{"compound": "(001) MnP-type ZrTe surface", "system": "10.5 Å thin film", "method": "DFT (PBEsol)", "remark": "doubtful: it includes the strain energy of another functional's geometry", "E_surf [J m⁻²]": 1.21}
{"compound": "(110) tetragonal GdYN2 surface", "space_group": "P4/mmm", "system": "7.3 Å thin film", "method": "DFT (PBEsol)", "calculated band gap Eg [eV]": 0.00}
{"compound": "(11-20) rhombohedral RbLuOS surface", "space_group": "R3m", "system": "5.5 Å thin film", "method": "DFT (PBE)", "average nearest-neighbour interatomic distance [Å]": 2.433, "geometric slab thickness excluding atomic radii [Å]": 5.948, "shortest interatomic distance d_min [Å]": 2.102}
{"compound": "(001) monoclinic GeSiO4 surface", "space_group": "P2/c", "system": "7.0 Å thin film", "method": "DFT (PBE)", "E_surf [J m⁻²]": 1.32}
{"compound": "Sc2In", "system": "(10-10) film, about 9 Å thick", "method": "DFT (PBEsol)", "N(E) within ~0.2 eV of EF [states/eV per atom]": 0.990}
{"compound": "monoclinic Na5LiCl4Br2", "space_group": "C2", "method": "r²SCAN+D3(BJ)", "remark": "doubtful: it includes the strain energy of another functional's geometry", "formation energy from the elements [eV/atom]": -2.08}
{"compound": "SnGeSe4", "system": "neutral Sn vacancy in a sheet, 36-atom cell", "method": "DFT (PBE)", "remark": "doubtful", "work function Φ [eV]": 5.57}
{"compound": "FeSe", "space_group": "P63/mmc", "expt.": "a = 3.644, c = 5.97 Å (NiAs type), density = 6.7 g/cm³ (hexagonal, 298 K)", "method": "DFT (PBEsol)", "a-axis length [Å]": 3.720, "lattice constant c [Å]": 4.888, "density ρ [g/cm³]": 7.643, "average nearest-neighbour interatomic distance [Å]": 2.457, "shortest interatomic distance d_min [Å]": 2.444}
{"compound": "monoclinic IrPt3GeSi3", "space_group": "Pm", "method": "DFT (PBE)", "N(E) within ~0.4 eV of EF [states/eV per atom]": 0.245}
{"compound": "(111) cubic SrF2 surface", "space_group": "Fm-3m", "system": "16.6 Å thin film", "expt.": "SrF2 (Fm-3m): ionisation energy = 10.96 eV (printed as work function, Fermi energy plus half the gap)", "method": "HSE06@PBE", "E_vac − E_VBM [eV]": 9.53}
{"compound": "monoclinic CSi3", "space_group": "Pm", "system": "As-on-Si substitution (site 9 of 9), 1/18 substitution", "method": "DFT (PBEsol)", "energy of substitution [eV]": 1.31}
{"compound": "orthorhombic LiAgF2", "space_group": "Pmn21", "method": "DFT (PBE)", "formation energy from the elements [eV/atom]": -1.94}
{"compound": "4H-PbI2", "expt.": "PbI2 (P63mc): band gap = 2.39 eV (film, differential reflectance)", "method": "HSE06 hybrid DFT", "calculated largest eigenvalue gap in the neighborhood of the Fermi level [eV]": 2.898, "calculated HOMO-LUMO energy gap ΔEHL [eV]": 2.898}
{"compound": "rhombohedral GaAlB2N4", "space_group": "R3m", "system": "Cd-on-Ga substitution, 1/4 substitution", "method": "DFT (PBEsol)", "remark": "doubtful", "total spin magnetic moment of the cell [μB]": 0.357, "largest local magnetic moment (spin contribution) [μB]": 0.072}
{"compound": "(10-10) trigonal LuSc2N3 surface", "space_group": "P-3m1", "system": "8.4 Å thin film", "method": "DFT (PBEsol)", "work function Φ [eV]": 3.67}
{"compound": "(100) orthorhombic Ti2CSi surface", "space_group": "Pmn21", "system": "7.5 Å thin film", "method": "r²SCAN+rVV10", "remark": "doubtful: it includes the strain energy of another functional's geometry", "E_surf [J m⁻²]": 2.28}